compound & space group & case & theory & remark & volume [Å³/atom] & observed \\
\hline
Al$_{4}$Ni$_{3}$Rh & P4/mmm, no. 123 & - & GGA-PBEsol & - & 12.1 & - \\
In2Al3P5 & R3m & - & PET-MAD-S 1.6 (machine-learned potential) & - & 22.5 & - \\
Cu$_{2}$La$_{2}$S$_{5}$ & P4$_{2}$/m, no. 84 & - & HSEsol & - & 21.5 & - \\
Sb$_{2}$AgTe$_{4}$ & P3m1, no. 156 & - & rev-vdW-DF2 & - & 31.5 & - \\
Ni3In4Sn & P4mm & - & GGA-PBEsol & - & 17.7 & - \\
TiSi & Cmmm, no. 65 & +0.5% uniaxial strain along [001] & MACE-MPA-0 (machine-learned potential) & - & 14.4 & - \\
C$_{2}$H$_{4}$N$_{2}$S$_{2}$ & P2$_{1}$/c, no. 14 & at 4 GPa & vdW-DF2 & - & 11.0 & - \\
Pb4Zr3O10 & I4/mmm & - & MACE-MPA-0 (machine-learned potential) & - & 15.4 & - \\
Sn6GeSi5 & P3m1 & +1.5% biaxial strain in the (11-20) plane & GGA-PBEsol & - & 27.5 & - \\
InNi4 & Immm & - & MACE-MPA-0 (machine-learned potential) & doubtful: it relaxed to a cell whose proportions differ from the given one's by over 8% & 12.7 & - \\
NaMoGa2F6 & Fm-3m & - & GGA-PBEsol & - & 14.9 & - \\
Sn$_{4}$GeS$_{4}$Se$_{6}$ & P3m1, no. 156 & +1.2% uniaxial strain along [0001] & MACE-MPA-0+D3(BJ) (machine-learned potential) & - & 23.9 & - \\
ReLaRb$_{2}$N$_{4}$ & I-4, no. 82 & at 0.5 GPa & MS-B86bl & - & 22.4 & - \\
PtCo$_{5}$MoTa & C2, no. 5 & - & GGA-PBEsol & - & 12.0 & - \\
Ga$_{2}$In$_{2}$BAs$_{5}$ & I-4m2, no. 119 & - & GFN1-xTB (tight binding) & - & 22.4 & - \\
Rh$_{3}$CeB & Pm-3m, no. 221 & - & SevenNet-l3i5 (machine-learned potential) & - & 15.3 & volume 14.56 Å³/atom (diffraction) \\
Sn$_{4}$CuPd$_{2}$Ni & C2/m, no. 12 & - & GGA-PBEsol & - & 18.6 & - \\
IrSc$_{2}$Mg & P4/mmm, no. 123 & +1% biaxial strain in the (110) plane & PET-OMAD-S (machine-learned potential) & - & 19.9 & - \\
In$_{2}$Ag$_{2}$MgSr & P-3m1, no. 164 & +0.5% biaxial strain in the (0001) plane & PET-OMat-S (machine-learned potential) & - & 25.7 & - \\
SnP$_{2}$ & Pa-3, no. 205 & - & r²SCAN & - & 21.1 & - \\
In$_{5}$PAs$_{3}$Sb & Imm2, no. 44 & - & GFN1-xTB (tight binding) & - & 29.0 & - \\
CuCo$_{3}$Zr$_{8}$ & C222, no. 21 & -0.5% biaxial strain in the (010) plane & r²SCAN & - & 18.3 & - \\
C$_{12}$Cl$_{8}$N$_{4}$S$_{2}$ & C2/m, no. 12 & - & rVV10 & - & 16.4 & - \\
chalcopyrite GaLiTe$_{2}$ & I-42d, no. 122 & - & MACE-MPA-0+D3(BJ) (machine-learned potential) & - & 28.7 & - \\